First-principles data

According to LAK, HfO5W in I4mm (remark: doubtful: it includes the strain energy of another functional's geometry) has a heat of formation of -2.86 eV atom⁻¹.
According to HSE06 hybrid DFT, SnSi11 in R3 (+1.5% biaxial strain in the (0001) plane) has a theoretical Eg^dir of 1.256 eV.
At the DFT-LDA level, 1T-HfSe2 (+3% biaxial strain in the (0001) plane) shows a strain energy Es of 18.99 meV/atom and an avg. in-plane stress (+ = tension) of 4.143 GPa.
At the DFT (PBE) level, Cd3ZnSe2Te2 in Cm (-2% uniaxial strain along [001]) shows an orientationally averaged effective hole mass (harmonic average) of 0.156 m₀, a strain energy Es of 1.792 meV/atom and a uniaxial stress σ (positive in tension) of -0.847 GPa.
At the DFT (PBEsol) level, Cl4CoLi2 in Cmmm (+0.5% uniaxial strain along [010]) shows a longest Co–neighbour distance in the first coordination sphere of 2.408 Å and an average transverse strain of -0.112 %.
According to DFT (PBEsol), Al5C3N in P6_3/mmc (-2% uniaxial strain along [0001]) (remark: without LO-TO splitting) has a highest optical phonon frequency at Γ of 874 cm⁻¹. In experiments on unstrained Al5C3N (P63mc), the highest zone-centre phonon is 855 cm⁻¹ (powder, Raman backscattering).
At the PBE+U level, Li3VF6 in P21/c shows a largest local magnetic moment (spin contribution) of 1.900 μB.
At the DFT (PBEsol) level, BCGa2W2 in Amm2 shows a theoretical density of 11.65 g/cc, a ⟨dNN⟩ of 2.268 Å, an a of 2.909 Å, a lattice parameter b of 2.967 Å, a c-axis length of 17.50 Å and a mean radius of the first coordination shell around the gallium site of 2.810 Å.
At the PET-OMat-S (machine-learned potential) level, Hf2MoN4Zr in P3m1 (+2% biaxial strain in the (0001) plane) shows a V/N of 12.1 Å3/atom.
At the PBEsol+D3(BJ) level, Li3O4Sb in P-43m (remark: without LO-TO splitting) shows a highest optical phonon frequency at Γ of 729 cm⁻¹.
At the PBE+D4 level, Al3GaIn2N6 in Cm (-1.2% biaxial strain in the (001) plane) shows a CBM effective mass of 0.20 m₀.
According to DFT (PBEsol), In2Al3P3As2 in R3m (+2.4% biaxial strain in the (0001) plane, other dimensions held) has a CBM effective mass of 0.09 m₀.
At the DFT-LDA level, S4WZr in P-6m2 (+2% biaxial strain in the (0001) plane) shows a theoretical band gap of 0.00 eV.
According to DFT (PBEsol), a sheet of PtS2 (on the lattice of PtSe2) has a lowest Γ-point phonon frequency excluding acoustic modes (imaginary reported as negative) of 278.8 cm⁻¹.
At the r2SCAN meta-GGA level, AlNbO4 in Pbcn shows a static εr of 78.0. Measurements on AlNbO4 (C2/m) find a static permittivity of 12 (ceramic, at microwave frequency).
According to SevenNet-l3i5 (machine-learned potential), LaNaO4Ti in I4mm has a C44 of 55.85 GPa, a Poisson's ratio (Voigt–Reuss–Hill average) of 0.318, a longitudinal acoustic velocity (polycrystalline average) of 6.518 km/s, a transverse sound velocity vt of the polycrystalline aggregate of 3.364 km/s and a Debye temperature ΘD from the average sound velocity of 475.1 K.
At the PET-MAD-S 1.6+D3(BJ) (machine-learned potential) level, InTe in C2/m (remark: doubtful: it relaxed to a cell whose proportions differ from the given one's by over 8%) shows a V/N of 32.4 Å3/atom. In experiments on InTe (Fm-3m), the volume is 29.22 Å³/atom (diffraction).
At the revPBE level, ordered Cd0.4Mg0.6Se0.4Te0.6 in Cm shows a theoretical Eg^dir of 1.448 eV.
According to SevenNet-l3i5 (machine-learned potential), BiCu6Zn in Pmm2 (-2% biaxial strain in the (010) plane) has a V/N of 14.4 Å3/atom.
According to vdW-DF-cx, S2W in P6_3/mmc (+3.6% biaxial strain in the (0001) plane) (remark: without LO-TO splitting) has a highest optical phonon frequency at Γ of 416 cm⁻¹. In experiments on S2W (P63/mmc), the highest zone-centre phonon is 438 cm⁻¹ (at 300 K, by infrared reflectance, on a pressed pellet).
At the WC level, a sheet of CoNiBr4 (+1.5% biaxial strain in its plane) shows a largest local magnetic moment (spin contribution) of 2.480 μB.
At the GFN1-xTB (tight binding) level, bulk Janus 3R-MoSSe (at 3 GPa) (remark: doubtful: it relaxed to a cell whose proportions differ from the given one's by over 8%) shows a V/N of 17.7 Å3/atom.
According to DFT-LDA, ordered Sn0.25Ge0.25Si0.5O2 in P1 (+0.5% biaxial strain in the (001) plane) has a CBM effective mass of 0.55 m₀.
At the DFT (PBE) level, FeGeIr3Ni3 in P4mm (remark: not the ground state) shows a density of states within about 0.2 eV of the Fermi energy of 0.996 states/eV per atom, a spin polarization near EF of 3.88 % and a largest local magnetic moment (spin contribution) of 2.720 μB.